{"formula": "Hf2CO", "sg": "R-3m", "xc": "r2SCAN", "density of states within about 0.4 eV of the Fermi energy [states/eV per atom]": 0.258}
{"formula": "Al2PAs", "sg": "Pm", "case": "S substituting for P (site 1 of 3), 16.7% S", "xc": "revPBE", "remark": "doubtful", "M_tot per cell [Bohr magnetons]": 0.315, "maximum atom-resolved spin moment [Bohr magnetons]": 0.013}
{"formula": "Ge1 O4 Si1 (110) surface", "sg": "C222₁", "case": "5.0 Å film", "xc": "vdW-DF-cx", "theoretical Eg [eV]": 4.49}
{"formula": "Cd1 Se5 Zn4 (100) surface", "sg": "I-4m2", "case": "6.1 Å film", "xc": "PBEsol", "E_surf [J/m2]": 0.42}
{"formula": "As1 Ga3 P1 Sb1", "sg": "P3m1", "case": "tin substituting for antimony, 1 in 4", "xc": "PBEsol", "substitution energy E_sub [eV]": 0.43}
{"formula": "Ga3 Zr1 (100) surface", "sg": "I4/mmm", "case": "5.9 Å film", "xc": "r2SCAN", "density of states within about 0.2 eV of the Fermi energy [states/eV per atom]": 0.592}
{"formula": "Hg1 S1 Te1 Zn1 (11-20) surface", "sg": "P3m1", "case": "8.6 Å film", "xc": "PBE+D3", "theoretical smallest direct gap [eV]": 1.496}
{"formula": "Ge1 Si1 W1", "sg": "I4mm", "case": "neutral vacant tungsten site, 27-atom cell", "xc": "revPBE", "remark": "doubtful: the average over energy may be far from the value at the Fermi level itself, and can even change the other way", "density of states within about 0.4 eV of the Fermi energy [states/eV per atom]": 0.193}
{"formula": "C1 Si1", "sg": "Ama2", "xc": "GFN1-xTB (tight binding)", "remark": "doubtful: it relaxed to a cell whose proportions differ from the given one's by over 8%", "volume per atom [A^3/atom]": 12.2, "measured": "C1 Si1 (24-layer polytype, R3m): volume 10.37 Å³/atom (diffraction)"}
{"formula": "W4S5Se3", "sg": "P1", "case": "neutral Se-on-S antisite (site 5 of 5), 24-atom cell, from the pure elements", "xc": "LDA", "remark": "doubtful: it includes the strain energy of another functional's geometry", "defect formation enthalpy ΔHf [eV]": 0.67}
{"formula": "Co1 P1 Zr2", "sg": "P2₁/m", "xc": "LDA", "theoretical Eg [eV]": 0.00}
{"formula": "ZrTiGeSi3", "sg": "C2", "case": "(100) surface, 8.7 Å film", "xc": "PET-OMat-S (machine-learned potential)", "E_surf [J/m2]": 1.42}
{"formula": "Ag5AuInSn", "sg": "I212121", "xc": "PBEsol", "E_f [eV atom⁻¹]": -0.06}
{"formula": "Al1 N1", "case": "film with its surfaces parallel to the (10-10) planes, about 14 Å thick", "xc": "PBE+D3", "electron affinity χ [eV]": 2.99}
{"formula": "C2 Cr1 Mo1 (10-10) surface", "sg": "P-3m1", "case": "7.3 Å film", "xc": "PBE+D2", "remark": "doubtful", "density of states within about 0.2 eV of the Fermi energy [states/eV per atom]": 0.523}
{"formula": "Al3PAs2", "sg": "P3m1", "case": "(11-20) surface, 6.0 Å film", "xc": "PBE+D3(BJ)", "remark": "doubtful: it includes the strain energy of another functional's geometry", "E_surf [J/m2]": 1.04}
{"formula": "O9 Pb3 Sn1 Ti1 Zr1", "sg": "Pm", "xc": "r2SCAN", "E_f [eV atom⁻¹]": -2.32}
{"formula": "Fe2 Ni1 Ru1 (110) surface", "sg": "P4/mmm", "case": "6.3 Å film", "xc": "r2SCAN", "net magnetic moment μ [μB per atom]": 2.14}
{"formula": "Ni1 O6 Ti1 Y2", "sg": "P2₁/c", "xc": "r2SCAN+rVV10", "remark": "doubtful", "hole eff. mass (directional harmonic avg.) [m₀]": 1.200}
{"formula": "Ge1 Sb2 Se2 Te2", "sg": "R3m", "case": "two-dimensional (2D) nanosheet, 2 layers", "xc": "LDA", "remark": "doubtful", "work function φ [eV]": 4.74}
{"formula": "Ge1 Pd2 Si1 (010) surface", "sg": "Pmc2₁", "case": "18.8 Å film", "xc": "PBE", "average nearest-neighbor distance ⟨dNN⟩ [Å]": 2.471, "film thickness t from the outermost nuclear positions [Å]": 17.68, "shortest interatomic distance [Å]": 2.373}
{"formula": "Cd3Zn2S3Se2", "sg": "R3m", "case": "(11-20) surface, 4.1 Å film", "xc": "PET-OMAD-S (machine-learned potential)", "E_surf [J/m2]": 0.34}
{"formula": "BeCdHgSe3", "sg": "P3m1", "case": "Ga substituting for Be, 1 in 4", "xc": "r2SCAN+D3(BJ)", "remark": "doubtful: the moment doesn't fit the electron count, so bands are partly filled on this k-mesh", "M_tot per cell [Bohr magnetons]": 0.667, "maximum atom-resolved spin moment [Bohr magnetons]": 0.146}
{"formula": "Au3 Mo1 Pt3 W1", "sg": "I4mm", "xc": "MACE-MPA-0 (machine-learned potential)", "shear modulus (VRH average) [GPa]": 45.43, "VRH Young's modulus [GPa]": 126.5, "frequency of the highest optical mode at Γ in the computed cell [cm⁻¹]": 161.1, "mixing energy relative to Mo₂Pt₃Au₃ and W₂Pt₃Au₃ in the P4mm structure [meV per atom]": -3.468}
{"formula": "MnRh2O4", "sg": "Fd-3m", "xc": "r2SCAN", "remark": "not the ground state; doubtful: it includes the strain energy of another functional's geometry", "E_f [eV atom⁻¹]": -1.24}
{"formula": "C2 Si1 W1", "sg": "P6₃mc", "case": "gallium substituting for silicon, 1 in 8", "xc": "PBEsol", "lattice parameter a [Å]": 3.116, "unit-cell edge length c [Å]": 11.15, "⟨d⟩ from the doped site to its 4 NNs [Å]": 2.040, "relative change in volume per atom [%]": 1.330}
{"formula": "AlAs", "sg": "C2/m", "xc": "HSE06", "theoretical Eg [eV]": 0.70, "measured": "AlAs (F-43m): band gap 2.16 eV (298 K)"}
{"formula": "Ge1 O4 Zr1", "sg": "I4₁/a", "xc": "r2SCAN", "lattice parameter a [Å]": 4.879, "unit-cell edge length c [Å]": 10.59, "density [g/cm³]": 6.004, "average nearest-neighbor distance ⟨dNN⟩ [Å]": 1.837, "shortest interatomic distance [Å]": 1.775, "measured": "a = 4.866, c = 10.55 Å (X-ray diffraction)"}
{"formula": "Sn2S2SeTe", "sg": "P1", "case": "neutral Te vacancy (site 1 of 2), 24-atom cell", "xc": "r2SCAN+D3(BJ)", "density of states within about 0.4 eV of the Fermi energy [states/eV per atom]": 0.171}
{"formula": "La2 Zn17", "sg": "R-3m", "case": "zirconium substituting for lanthanum, 1 in 4", "xc": "r2SCAN", "lattice parameter a [Å]": 8.941, "unit-cell edge length c [Å]": 13.05, "⟨d⟩ from the doped site to its 19 NNs [Å]": 3.239, "relative change in volume per atom [%]": -2.614}
{"formula": "C6 Mo1 Si2 Ti3 (100) surface", "sg": "C2", "case": "14.5 Å film", "xc": "r2SCAN", "E_surf [J/m2]": 1.53}
{"formula": "2H-WSe₂", "sg": "P6₃/mmc", "case": "neutral vacant tungsten site, 24-atom cell", "xc": "LDA", "remark": "doubtful", "M_tot per cell [Bohr magnetons]": 0.002, "maximum atom-resolved spin moment [Bohr magnetons]": 0.000}